In the lab, ZrC (Fm-3m) shows a longitudinal speed of sound of 8.24 km/s (298 K) and a Debye temperature of 699 K (experimental value quoted from Chang). Calculations on rock-salt ZrC (Fm-3m) with r²SCAN yield a longitudinal wave velocity v_l of 8.37 km s⁻¹, a transverse elastic wave velocity of 5.12 km s⁻¹ and a Debye temperature of 714 K.
With RPBE, we obtain for rutile-type CrO₂ a longitudinal wave velocity v_l of 8.77 km s⁻¹, a transverse elastic wave velocity of 4.91 km s⁻¹ and a Debye temperature of 746 K.
In experiments on MgAl2O4 (Fd-3m), the longitudinal speed of sound is 9.712 km/s (spinel), the transverse speed of sound is 5.65 km/s (spinel, isotropic polycrystalline average) and the Debye temperature is 864 K (spinel, single crystal, 298 K, from elastic constants, natural, quenched, cation-disordered). Calculations on MgAl2O4 spinel (Fd-3m) with vdW-DF3-opt2 yield a longitudinal wave velocity v_l of 9.56 km s⁻¹, a transverse elastic wave velocity of 5.33 km s⁻¹ and a Debye temperature of 819 K.
When RbBi2 (Fd-3m) is measured, the Debye temperature is 127 K (single crystal, calorimetric, low-temperature specific heat). With r²SCAN+D4, we obtain for RbBi2 (Fd-3m) a longitudinal wave velocity v_l of 2.47 km s⁻¹, a transverse elastic wave velocity of 1.17 km s⁻¹ and a Debye temperature of 118 K.
Calculations on thiospinel CuRh₂S₄ with vdW-DF3-opt2 yield a longitudinal wave velocity v_l of 5.38 km s⁻¹, a transverse elastic wave velocity of 2.44 km s⁻¹ and a Debye temperature of 319 K.
In the lab, MgB2 (P6/mmm) shows a Debye temperature of 750 K (AlB2 type, calorimetric, specific heat). With revPBE+D3, we obtain for AlB2-type MgB2 (P6/mmm) a longitudinal wave velocity v_l of 11.1 km s⁻¹, a transverse elastic wave velocity of 7.00 km s⁻¹ and a Debye temperature of 1073 K.
Experiment gives SrF2 (Fm-3m) a longitudinal speed of sound of 5.248 km/s (fluorite, 295 K, Hill average of single-crystal constants, ultrasonic pulse), a transverse speed of sound of 2.845 km/s (300 K, Hill average of single-crystal elastic constants) and a Debye temperature of 372.8 K (fluorite, 300 K, from elastic constants, Hill average of single-crystal constants, ultrasonic pulse). With PBE+D3, we obtain for fluorite-type SrF₂ a longitudinal wave velocity v_l of 5.13 km s⁻¹, a transverse elastic wave velocity of 2.78 km s⁻¹ and a Debye temperature of 362 K.
Experimentally, ZnSnAs2 (I-42d) has a transverse speed of sound of 2.49 km/s and a Debye temperature of 271 K (from data near 4 K, thermal conductivity). With BLYP, we obtain for chalcopyrite ZnSnAs₂ a longitudinal wave velocity v_l of 4.06 km s⁻¹, a transverse elastic wave velocity of 2.40 km s⁻¹ and a Debye temperature of 258 K.
With revTPSS, we obtain for FeSi-type PdGa a longitudinal wave velocity v_l of 4.95 km s⁻¹, a transverse elastic wave velocity of 2.49 km s⁻¹ and a Debye temperature of 341 K.
With BEEF-vdW, we obtain for LiCa3OsO6 (R-3c) a longitudinal wave velocity v_l of 5.72 km s⁻¹, a transverse elastic wave velocity of 3.23 km s⁻¹ and a Debye temperature of 457 K.
When V2O3 (R-3c) is measured, the longitudinal speed of sound is 7.517 km/s (α-Al2O3 type (trigonal), single crystal, 273 K, Hill average, ultrasonic pulse), the transverse speed of sound is 4.058 km/s (α-Al2O3 type (trigonal), single crystal, 273 K, Hill average, ultrasonic pulse) and the Debye temperature is 580 K. With BEEF-vdW, we obtain for corundum-type V2O3 (R-3c) a longitudinal wave velocity v_l of 8.04 km s⁻¹, a transverse elastic wave velocity of 4.33 km s⁻¹ and a Debye temperature of 662 K.
Measurements on CoSi2 (Fm-3m) find a Debye temperature of 510 K. Calculations on fluorite-type CoSi₂ (Fm3̄m, #225) with r²SCAN+D4 yield a longitudinal wave velocity v_l of 7.79 km s⁻¹, a transverse elastic wave velocity of 3.98 km s⁻¹ and a Debye temperature of 570 K.
Experimentally, BaMn2Sb2 (I4/mmm) has a Debye temperature of 207 K (tetragonal ThCr2Si2-type, calorimetric, PPMS calorimetry). Calculations on BaMn₂Sb₂ (I4/mmm, #139) with vdW-DF3-opt2 yield a longitudinal wave velocity v_l of 3.37 km s⁻¹, a transverse elastic wave velocity of 1.84 km s⁻¹ and a Debye temperature of 205 K.
In experiments on LaIn3 (Pm-3m), the Debye temperature is 168.5 K (calorimetric, from lattice specific heat above 20 K). With revTPSS, we obtain for LaIn₃ (Pm3̄m, #221) a longitudinal wave velocity v_l of 3.68 km s⁻¹, a transverse elastic wave velocity of 2.09 km s⁻¹ and a Debye temperature of 233 K.
Measurements on Tl (P63/mmc) find a longitudinal speed of sound of 1630 m/s (hcp), a transverse speed of sound of 480 m/s, or 0.48 km/s and a Debye temperature of 90 K (calorimetric, fit at T near theta/2). Calculations on Tl (P63/mmc) with vdW-DF3-opt2 yield a longitudinal wave velocity v_l of 1.91 km s⁻¹, a transverse elastic wave velocity of 0.769 km s⁻¹ and a Debye temperature of 81.7 K.
Measurements on CaF2 (Fm-3m) find a longitudinal speed of sound of 6.68 km/s (fluorite, isotropic polycrystal average), a transverse speed of sound of 3.664 km/s (fluorite, 298 K, Hill average of single-crystal constants, pulse ultrasonic) and a Debye temperature of 475 K (calorimetric, Debye fit to heat capacity data, heat capacity fit). Calculations on fluorite CaF₂ with RPBE yield a longitudinal wave velocity v_l of 6.12 km s⁻¹, a transverse elastic wave velocity of 3.33 km s⁻¹ and a Debye temperature of 444 K.
In experiments on BP (F-43m), the Debye temperature is 985 K. Calculations on zinc-blende BP (F-43m) with LAK yield a longitudinal wave velocity v_l of 11.8 km s⁻¹, a transverse elastic wave velocity of 7.86 km s⁻¹ and a Debye temperature of 1121 K.
As measured, PbF2 (Fm-3m) has a longitudinal speed of sound of 3.43 km/s (fluorite, polycrystal), a transverse speed of sound of 1.717 km/s (fluorite, 300 K, Hill average of single-crystal elastic constants, ultrasonic pulse) and a Debye temperature of 221.2 K (fluorite, single crystal, 300 K, from elastic constants, from Hill average velocities, ultrasonic pulse). With MS2, we obtain for PbF2 (Fm-3m) a longitudinal wave velocity v_l of 3.70 km s⁻¹, a transverse elastic wave velocity of 1.73 km s⁻¹ and a Debye temperature of 225 K.
In experiments on CuI (F-43m), the longitudinal speed of sound is 2.797 km/s (zincblende, single crystal, 300 K, Hill average of single-crystal constants, ultrasonic pulse) and the Debye temperature is 180 K. Calculations on gamma-CuI with BLYP yield a longitudinal wave velocity v_l of 3.08 km s⁻¹, a transverse elastic wave velocity of 1.65 km s⁻¹ and a Debye temperature of 173 K.
Experiment gives In (I4/mmm) a longitudinal speed of sound of 2460 m/s, or 2.46 km/s (A6 (tetragonal)), a transverse speed of sound of 0.91 km/s and a Debye temperature of 108 K. With BEEF-vdW, we obtain for In (I4/mmm) a longitudinal wave velocity v_l of 2.26 km s⁻¹, a transverse elastic wave velocity of 0.670 km s⁻¹ and a Debye temperature of 71.4 K.
In the lab, GaAs (F-43m) shows a longitudinal speed of sound of 5.2 km/s (cubic), a transverse speed of sound of 3.35 km/s (300 K) and a Debye temperature of 344 K (zincblende, 300 K). Calculations on GaAs with revPBE+D3 yield a longitudinal wave velocity v_l of 4.90 km s⁻¹, a transverse elastic wave velocity of 2.85 km s⁻¹ and a Debye temperature of 330 K.
Experiment gives CuInTe2 (I-42d) a longitudinal speed of sound of 3.516 km/s (polycrystal, 295 K, ultrasonic pulse-echo), a transverse speed of sound of 1.85 km/s (at room temperature, by ultrasonic pulse-echo, on a polycrystal) and a Debye temperature of 195 K (chalcopyrite). Calculations on CuInTe2 (I-42d) with r²SCAN+D4 yield a longitudinal wave velocity v_l of 3.65 km s⁻¹, a transverse elastic wave velocity of 1.91 km s⁻¹ and a Debye temperature of 203 K.
When PtHg2 (P4/mmm) is measured, the Debye temperature is 167 K (tetragonal, 199Hg Mössbauer recoil-free fraction). With BEEF-vdW, we obtain for PtHg2 (P4/mmm) a longitudinal wave velocity v_l of 2.66 km s⁻¹, a transverse elastic wave velocity of 1.25 km s⁻¹ and a Debye temperature of 141 K.
Experimentally, Lu (P63/mmc) has a longitudinal speed of sound of 2.765 km/s (293 K), a transverse speed of sound of 1.574 km/s (293 K) and a Debye temperature of 185 K (from elastic constants, at 0 K). Calculations on hexagonal close-packed Lu with rVV10 yield a longitudinal wave velocity v_l of 3.06 km s⁻¹, a transverse elastic wave velocity of 1.81 km s⁻¹ and a Debye temperature of 195 K.
As measured, AlSb (F-43m) has a longitudinal speed of sound of 4.85 km/s (298 K), a transverse speed of sound of 2.84 km/s and a Debye temperature of 292 K (referred to 0 K). Calculations on AlSb with rev-vdW-DF2 yield a longitudinal wave velocity v_l of 4.65 km s⁻¹, a transverse elastic wave velocity of 2.65 km s⁻¹ and a Debye temperature of 281 K.
Experimentally, Nd3Ni13B2 (P6/mmm) has a Debye temperature of 285.9 K (calorimetric). With r²SCAN+D3, we obtain for Nd₃Ni₁₃B₂ (P6/mmm, #191) a longitudinal wave velocity v_l of 5.56 km s⁻¹, a transverse elastic wave velocity of 2.99 km s⁻¹ and a Debye temperature of 425 K.
Calculations on LaTi₂Al₂₀ (Fd3̄m, #227) with r²SCAN yield a longitudinal wave velocity v_l of 7.50 km s⁻¹ and a Debye temperature of 583 K.
When Ba (Im-3m) is measured, the longitudinal speed of sound is 2080 m/s (295 K), the transverse speed of sound is 1160 m/s (W type (bcc)) and the Debye temperature is 110 K (bcc). Calculations on Ba (Im3̄m, #229) with rVV10 yield a longitudinal wave velocity v_l of 2.19 km s⁻¹, a transverse elastic wave velocity of 1.27 km s⁻¹ and a Debye temperature of 102 K.
Experimentally, PbS (Fm-3m) has a longitudinal speed of sound of 3.77 km/s (galena), a transverse speed of sound of 1910 m/s (NaCl type) and a Debye temperature of 229 K (rock salt, 300 K). Calculations on B1 PbS with vdW-DF2 yield a longitudinal wave velocity v_l of 3.51 km s⁻¹, a transverse elastic wave velocity of 2.01 km s⁻¹ and a Debye temperature of 211 K.
In the lab, Y3Al5O12 (Ia-3d) shows a longitudinal speed of sound of 8.56 km/s (garnet), a transverse speed of sound of 4.95 km/s and a Debye temperature of 754 K (cubic, single crystal). Calculations on YAG (Y3Al5O12) (Ia-3d) with revTPSS yield a longitudinal wave velocity v_l of 8.41 km s⁻¹, a transverse elastic wave velocity of 4.84 km s⁻¹ and a Debye temperature of 721 K.
When I (Cmce) is measured, the Debye temperature is 105 K (calorimetric, at T about half the Debye temperature). With revTPSS, we obtain for orthorhombic I (Cmce, #64) a longitudinal wave velocity v_l of 1.59 km s⁻¹, a transverse elastic wave velocity of 1.02 km s⁻¹ and a Debye temperature of 65.1 K.
Experiment gives LiAlO2 (phase not stated) a Debye temperature of 676 K (calorimetric, low-temperature heat capacity). Calculations on LiAlO2 (P41212) with RPBE yield a longitudinal wave velocity v_l of 7.98 km s⁻¹, a transverse elastic wave velocity of 4.61 km s⁻¹ and a Debye temperature of 681 K.